{"compound": "ScHf2Pt3", "space_group": "P4/mmm", "method": "HISS", "average volume per atom [A^3/atom]": 18.5}
{"compound": "Ta3Cr2", "space_group": "R-3m", "method": "LDA", "average volume per atom [A^3/atom]": 14.7}
{"compound": "ZrO2", "space_group": "Pca21", "method": "BLYP", "average volume per atom [A^3/atom]": 12.1, "expt.": "volume = 11.28 Å³/atom (diffraction)"}
{"compound": "Ti4InSiN2", "space_group": "P-6m2", "method": "PBEsol", "average volume per atom [A^3/atom]": 13.0}
{"compound": "Ba3Sr3As2PBr3", "space_group": "Cm", "system": "(010)-plane biaxial strain: +1.2%", "method": "SevenNet-0 (machine-learned potential)", "average volume per atom [A^3/atom]": 36.0}
{"compound": "indium antimonide-I", "system": "(111)-plane biaxial strain: +1.5%", "method": "PET-OMat-S (machine-learned potential)", "average volume per atom [A^3/atom]": 37.3, "expt.": "unstrained InSb (F-43m): volume = 33.85 Å³/atom (diffraction)"}
{"compound": "BiSbSiO5", "space_group": "Cm", "method": "PBEsol", "average volume per atom [A^3/atom]": 13.6}
{"compound": "Hg3ZnTe4", "space_group": "Amm2", "system": "at 2 GPa", "method": "MACE-MPA-0+D3(BJ) (machine-learned potential)", "average volume per atom [A^3/atom]": 32.1}
{"compound": "BeCd3S2Se2", "space_group": "R3m", "system": "(10-10)-plane biaxial strain: +1%", "method": "r2SCAN+rVV10", "average volume per atom [A^3/atom]": 24.0}
{"compound": "HfZrCu", "space_group": "P4/nmm", "method": "vdW-DF2", "average volume per atom [A^3/atom]": 20.3}
{"compound": "Cd2MnI5Cl", "space_group": "Cm", "system": "+1.5% uniaxial strain along [100]", "method": "rVV10", "average volume per atom [A^3/atom]": 34.3}
{"compound": "MnPd2Pt", "space_group": "P4/mmm", "method": "r2SCAN", "average volume per atom [A^3/atom]": 14.9}
{"compound": "Mo3In", "space_group": "P4/mmm", "method": "r2SCAN+SOC", "average volume per atom [A^3/atom]": 17.0}
{"compound": "ZrTaSi", "space_group": "I4/mmm", "method": "r2SCAN", "average volume per atom [A^3/atom]": 18.1}
{"compound": "LaZnGe3", "space_group": "I-4m2", "method": "r2SCAN", "average volume per atom [A^3/atom]": 21.2}
{"compound": "InAlZnO4", "space_group": "R3m", "method": "PBEsol", "average volume per atom [A^3/atom]": 11.2}
{"compound": "AgAsSe2", "space_group": "R3m", "method": "HSE06", "average volume per atom [A^3/atom]": 21.7, "expt.": "AgAsSe2 (R-3m): volume = 22.54 Å³/atom (diffraction)"}
{"compound": "CsKLi2ZrSe4", "space_group": "P2", "system": "-3% [100] uniaxial strain", "method": "PET-MAD-S 1.6 (machine-learned potential)", "average volume per atom [A^3/atom]": 30.5}
{"compound": "CoSi (cobalt monosilicide)", "space_group": "Immm", "method": "r2SCAN+rVV10", "average volume per atom [A^3/atom]": 11.4}
{"compound": "HgSb2S4", "space_group": "C2/m", "method": "PET-OMat-S+D3(BJ) (machine-learned potential)", "average volume per atom [A^3/atom]": 24.2}
{"compound": "ScCu4In", "space_group": "F-43m", "method": "PET-OMat-S (machine-learned potential)", "average volume per atom [A^3/atom]": 14.8}
{"compound": "MgCrO4", "space_group": "Cmcm", "method": "AM05", "average volume per atom [A^3/atom]": 12.5, "expt.": "volume = 11.78 Å³/atom (diffraction)"}
{"compound": "InGa2P3", "space_group": "C2/m", "method": "PET-OMAD-S (machine-learned potential)", "average volume per atom [A^3/atom]": 21.8}
{"compound": "La2AgIn3", "space_group": "P3m1", "method": "PET-OMAD-S (machine-learned potential)", "average volume per atom [A^3/atom]": 26.4}
{"compound": "MnIn4", "space_group": "Im-3m", "method": "HSE06", "average volume per atom [A^3/atom]": 25.6}
{"compound": "Zr3MoIn2C2", "space_group": "P3m1", "method": "PBEsol", "average volume per atom [A^3/atom]": 16.9}
{"compound": "AgCu2SbS4", "space_group": "I-42m", "method": "B1WC", "average volume per atom [A^3/atom]": 20.3}
{"compound": "YNiZn4", "space_group": "R3m", "method": "SevenNet-l3i5 (machine-learned potential)", "average volume per atom [A^3/atom]": 16.3}
{"compound": "Zr2N2O", "space_group": "C2/m", "method": "PBEsol", "average volume per atom [A^3/atom]": 14.4}
{"compound": "ZrPdSn", "space_group": "F-43m", "system": "(111)-plane biaxial strain: +1%", "method": "optB88-vdW", "average volume per atom [A^3/atom]": 22.1, "expt.": "unstrained ZrPdSn (F-43m): volume = 21.05 Å³/atom (diffraction)"}
{"compound": "MgPbSn4S6", "space_group": "P2/m", "method": "PBEsol", "average volume per atom [A^3/atom]": 23.2}
{"compound": "BaAgGa3", "space_group": "I-4m2", "method": "r2SCAN", "average volume per atom [A^3/atom]": 22.8}